Calculated properties

## B2HfO5 (space group P21/c, #14)
HSEsol results
calculated smallest valence-to-conduction band separation at the same k-point: 6.40 eV

## gamma-CuBr (space group F-43m)
HSE results
highest Γ phonon frequency (with NAC): 158 cm⁻¹
LO phonon frequency at Γ: 158 cm⁻¹
measured: zone-centre LO phonon = 169 cm⁻¹ (from spacing of broad-band emission structure, low temperature, luminescence phonon structure)

## L12 LaPd3 (space group Pm-3m, #221)
r²SCAN+D3 results
cell parameter a: 4.172 Å
measured: a = 4.233 Å (ordered Cu3Au type)

## CaPtO3 (space group Cmcm)
SCAN results
rigidity modulus μ of the isotropic aggregate: 84.7 GPa
polycrystalline elastic modulus E: 219 GPa
effective isotropic Poisson ratio: 0.291
second-order elastic constant C11: 390 GPa
second-order elastic constant C12: 108 GPa
second-order elastic constant C13: 66.5 GPa

## scheelite strontium tungsten oxide (space group I41/a, #88)
PBE+U results
cell parameter a: 5.498 Å
lattice parameter c: 12.082 Å
measured: a = 5.41, c = 11.92 Å (H0_4 type)

## Sr (space group Fm-3m)
rVV10 results
cell parameter a: 5.943 Å
measured: a = 6.08 Å (fcc)

## K3YF6 (space group P21/c)
B3LYP results
remark: the highest of several in any direction
LO phonon frequency at Γ: 459 cm⁻¹

## Ag2Mo2O7 (disilver dimolybdate) (space group P-1, #2)
PBE+U results
remark: it relaxed far from the starting structure
V/N: 14.6 Å3/atom
measured: volume = 13.37 Å³/atom (diffraction)